Simulation summary

| formula | space group | system | functional | result | measured |
|---|---|---|---|---|---|
| Cs$_3$AuO (caesium auride oxide) | P6$_3$/mmc | - | r2SCAN | lattice constant a 7.864 Å; lattice constant c 7.095 Å; density 5.346 g/cm³; mean distance to the nearest neighbour 3.035 Å; mean distance from Au to its 12 nearest neighbours 4.097 Å | a = 7.83, c = 7.06 Å (diffraction) |
| ordered Mg$_{0.2}$Hg$_{0.8}$S$_{0.2}$Te$_{0.8}$ | Imm2 | - | r2SCAN | lattice constant a 4.551 Å; lattice constant b 4.574 Å; lattice constant c 31.52 Å | - |
| Ir$_4$Ba$_3$Ge$_{16}$ | Fmmm | - | r2SCAN | lattice constant a 9.273 Å; lattice constant b 9.274 Å; lattice constant c 22.39 Å | - |
| PtMgBa$_2$O$_6$ | Fm$\bar{3}$m | - | r2SCAN | lattice constant a 8.087 Å | - |
| GaPt$_2$Ti | P6$_3$/mmc | - | r2SCAN | lattice constant a 4.212 Å; lattice constant c 8.344 Å; density 13.15 g/cm³; mean distance to the nearest neighbour 2.601 Å; shortest distance between two atoms 2.542 Å | - |
| TiAl3-type Pd3In | I4/mmm | Cd substituting for In, 1 in 8 | r2SCAN | lattice constant a 4.124 Å; lattice constant c 7.513 Å; mean distance from the doped site to its 12 nearest neighbours 2.836 Å; change in volume per atom -0.076 % | - |
| RuOsTiSi | F$\bar{4}$3m | Nb atom occupying a Ti lattice site (Nb$_{Ti}$), 12.5% Nb | r2SCAN | lattice constant a 6.002 Å; mean distance from the doped site to its 8 nearest neighbours 2.616 Å; change in volume per atom 0.641 % | - |
| Sc$_2$Y$_2$O | P4/mmm | - | r2SCAN | lattice constant a 5.095 Å; lattice constant c 4.221 Å | - |
| Mg$_2$SiTe$_4$ | I$\bar{4}$2m | Sb atom occupying a Te lattice site (Sb$_{Te}$), 1 in 20 | HSE06 | lattice constant a 6.637 Å; lattice constant c 11.09 Å; mean distance from the doped site to its 3 nearest neighbours 2.721 Å; change in volume per atom 0.548 % | - |
| InPd$_7$Ge$_2$ | Fmmm | Si atom occupying a Ge lattice site (Si$_{Ge}$), 1 in 6 | r2SCAN | lattice constant a 5.699 Å; lattice constant b 5.699 Å; lattice constant c 19.80 Å; mean distance from the doped site to its 8 nearest neighbours 2.452 Å; change in volume per atom -0.654 % | - |
| tetragonal tungstic oxide | P4/ncc | Ni atom occupying a W lattice site (Ni$_{W}$), 25% Ni | r2SCAN | lattice constant a 5.142 Å; lattice constant c 7.769 Å; mean distance from the doped site to its 5 nearest neighbours 1.841 Å; change in volume per atom -5.175 % | - |
| Al$_5$NiTi | P4/mmm | Zn atom occupying a Ni lattice site (Zn$_{Ni}$), 1 in 4 | r2SCAN | lattice constant a 4.073 Å; lattice constant c 6.528 Å; mean distance from the doped site to its 8 nearest neighbours 2.505 Å; change in volume per atom 1.724 % | - |